LDA predicts that the yttrium gold oxide YAuO₂ (#194) has an average electronic part of the relative permittivity of 5.540, a directionally averaged long-wavelength refractive index of 2.354 and a ne − no of -0.086.

PBEsol gives the Cr-Fe compound CrFe₂ (#69) (under biaxial strain of -0.5% in the (001) plane) a net magnetization of 0.00 μ_B/atom.

Measurements on MnAu (phase not stated) find an ordered moment of 4.6 μB (for Mn, neutron diffraction). PBE gives MnAu (Pm-3m) an electronic DOS in a window of about ±0.4 eV centered on the Fermi energy of 0.559 states/eV per atom and a largest local spin magnetic moment μ_spin of 4.131 μ_B.

LDA predicts that the titanium bismuth iron oxide TiBiFe₂O₆ (#146) (at a pressure of 1.5 GPa) (remark: not the ground state) has an electronic DOS in a window of about ±0.2 eV centered on the Fermi energy of 0.579 states/eV per atom, a spin polarization near the Fermi level of -99.92 % and a largest local spin magnetic moment μ_spin of 3.934 μ_B.

PBEsol gives SrTiO3 (P4mm) a relative energy vs. the Amm2 polymorph of 0.05 meV atom⁻¹.

MACE-MPA-0 (machine-learned potential) predicts that the tantalum niobium nitride Ta₂NbN₃ (#187) has an incompressibility of 403 GPa.

In experiments on unstrained GaAs (F-43m), the highest zone-centre phonon is 269 cm⁻¹ (far-infrared ellipsometry). PBEsol gives zinc-blende GaAs (#216) (under biaxial strain of -1% in the (001) plane) (remark: without LO-TO splitting) a highest-frequency Γ mode without LO–TO splitting of 270 cm^-1.

PBEsol predicts that Sr3HfTiO7 (I4mm) (+2% biaxial strain in the (110) plane, other dimensions held) has a computed minimum direct band gap of 2.055 eV.